We ran r²SCAN+D3(BJ) on monoclinic C<sub>6</sub>H<sub>2</sub>F<sub>4</sub>O<sub>2</sub> (space group #14) (+3% biaxial strain parallel to (010)) (remark: doubtful) and found that its average volume per atom is 11 Å³/atom.

We ran MACE-MPA-0 (machine-learned potential) on orthorhombic Co1 Cu1 O4 (space group #65) (remark: without LO-TO splitting) and found that its highest-frequency Γ mode without LO–TO splitting is 579 cm^-1.

We ran DFT (r2SCAN) on rhombohedral Mg1 Sb2 Sn2 (space group #166) (in the MgSn<sub>2</sub>As<sub>2</sub> lattice) and found that its bulk modulus is 93 GPa.

When anatase TiO<sub>2</sub> (space group #141) (-3% biaxial strain parallel to (001)) is calculated with PET-OMat-S (machine-learned potential), the ΔE vs. the undeformed cell is 17.30 meV/atom and the average in-plane stress (tensile positive) is -7.500 GPa.

We ran hybrid DFT (HSE06) on triclinic Al5 Co1 Ir1 Ta1 (space group #1) and found that its calculated band gap is 0.0 eV.

When monoclinic Rh7 Sn3 (space group #12) (under 9 GPa pressure) is calculated with TASK, the DOS within ~0.2 eV of E<sub>F</sub> is 0.544 states/eV per atom.

We ran hybrid DFT (HSE06) on monoclinic P1 Se5 Zr4 (space group #12) (+2.4% biaxial strain parallel to (001)) and found that its calculated band gap is 0.0 eV.

We ran vdW-DF3-opt1 on monoclinic Al1 Pd2 Sn1 (space group #14) and found that its DOS within ~0.4 eV of E<sub>F</sub> is 0.291 states/eV per atom.

We ran hybrid DFT (HSE06) on orthorhombic Ag1 Br2 Cl2 K2 Li1 (space group #25) and found that its calculated lowest direct bandgap is 4.466 eV and its 50th-percentile optical transition energy is 10.06 eV.

When rhombohedral Al1 As3 Ga4 N2 (space group #160) (+1% uniaxial deformation along [1-100]) is calculated with DFT (r2SCAN), the average transverse strain is -0.307 %.

We ran EAM (force field) on orthorhombic Co5 Ta3 (space group #65) (remark: doubtful: it relaxed to a cell whose proportions differ from the given one's by over 8%) and found that its bulk modulus is 208 GPa.

We ran DFT (r2SCAN) on trigonal Mo2 S3 Te5 Ti2 (space group #156) (remark: doubtful: it includes the strain energy of another functional's geometry) and found that its heat of formation is -0.7 eV atom⁻¹.

When orthorhombic Li2 O4 U1 (space group #65) is calculated with hybrid DFT (HSE06) (remark: without LO-TO splitting), the highest-frequency Γ mode without LO–TO splitting is 776 cm^-1.

When tetragonal Au1 Co1 Ti2 (space group #123) is calculated with MACE-MPA-0 (machine-learned potential) (remark: doubtful: it relaxed to a cell whose proportions differ from the given one's by over 8%), the heat of formation is -0.3 eV atom⁻¹.

When rhombohedral Al2 Se4 Zn1 (space group #166) is calculated with rev-vdW-DF2, the m<sub>h</sub>* (harmonic average over directions) is 0.667 m_e.

We ran DFT (r2SCAN) on tetragonal Au3 Y4 Zn1 (space group #123) (-1% biaxial strain parallel to (001)) and found that its DOS within ~0.2 eV of E<sub>F</sub> is 0.553 states/eV per atom, its ΔE vs. the undeformed cell is 1.945 meV/atom and its average in-plane stress (tensile positive) is -1.395 GPa.

When orthorhombic C1 F3 I1 (space group #36) (-1.5% biaxial strain parallel to (010)) is calculated with HSEsol, the calculated lowest direct bandgap is 4.596 eV.

When C2H6Hg2O6Se2 (space group C2/c) (at 6 GPa) is calculated with r²SCAN+D3(BJ), the m<sub>h</sub>* (harmonic average over directions) is 1.693 m_e.

When rhombohedral Al5 Mo1 (space group #167) is calculated with AM05 (remark: doubtful: it includes the strain energy of another functional's geometry), the total energy with respect to the P321 structure is 2.20 meV/atom.

We ran DFT (r2SCAN) on chalcopyrite CuGaTe<sub>2</sub> and found that its average electron effective mass is 0.07 m_e.

When tetragonal Co1 P2 U1 (space group #129) is calculated with hybrid DFT (HSE06), the DOS within ~0.2 eV of E<sub>F</sub> is 0.379 states/eV per atom, the spin polarization P close to the Fermi level is -5.52 % and the highest spin moment of any atom is 1.808 Bohr magnetons.

We ran rev-vdW-DF2 on β-O and found that its average volume per atom is 17 Å³/atom.

We ran r²SCAN0 on HfO2 (space group P42/nmc) and found that its calculated lowest direct bandgap is 7.572 eV. When HfO2 (phase not stated) is measured, the smallest direct gap is 5.9 eV.

When rock-salt ZrN (space group Fm-3m) is calculated with DFT-PBEsol, the single-crystal elastic constant C44 is 124.6 GPa, the Poisson's ratio (Hill) is 0.250, the longitudinal sound velocity v<sub>l</sub> (polycrystalline) is 8.108 km/s, the polycrystalline shear wave velocity is 4.683 km/s and the Θ<sub>D</sub> (elastic) is 679.9 K. In experiments on it, the C44 is 138 GPa (rock salt), the Poisson's ratio is 0.22 (sound velocity) and the Debye temperature is 515 K (calorimetric, heat capacity).

We ran DFT-PBEsol on orthorhombic As2 Cs1 Hg4 Rb1 (space group #25) and found that its heat of formation is -0.1 eV atom⁻¹.

When tetragonal Au5 Cl4 F1 (space group #139) is calculated with PBEsol+D3(BJ), the average electron effective mass is 0.37 m_e.

When orthorhombic Mn1 Ni3 Se2 Te2 (space group #35) is calculated with SevenNet-l3i5 (machine-learned potential), the heat of formation is -0.3 eV atom⁻¹.

We ran DFT-PBEsol on Pd2Ni (space group P-3m1) and found that its longitudinal sound velocity v<sub>l</sub> (polycrystalline) is 5.232 km/s, its polycrystalline shear wave velocity is 2.624 km/s and its Θ<sub>D</sub> (elastic) is 369.3 K.

When hexagonal Fe1 In5 Y3 (space group #189) is calculated with PBEsol+SOC (remark: not the ground state), the DOS within ~0.2 eV of E<sub>F</sub> is 0.830 states/eV per atom, the highest spin moment of any atom is 1.764 Bohr magnetons and the highest atom-resolved orbital moment m<sub>L</sub> in absolute value is 0.175 Bohr magnetons.

When C6H11AuCl2S3 (space group P212121) (-1% uniaxial strain along [001]) is calculated with HSE06+D3, the calculated band gap is 4.6 eV.

When hexagonal Cs1 Gd1 O2 (space group #194) is calculated with hybrid DFT (HSE06), the magnetic moment is 1.8 μB/atom.

When cubic Fe3 Ir1 N1 (space group #221) is calculated with r²SCAN-L, the DOS within ~0.2 eV of E<sub>F</sub> is 0.935 states/eV per atom, the spin polarization P close to the Fermi level is -23.23 % and the highest spin moment of any atom is 2.383 Bohr magnetons.